C8H12CuN6O6 (P-1): calculated and measured properties

Volume
- calculated, r2SCAN+rVV10: 9.55 Å³/atom
- experiment: 10.09 Å³/atom (123 K, diffraction)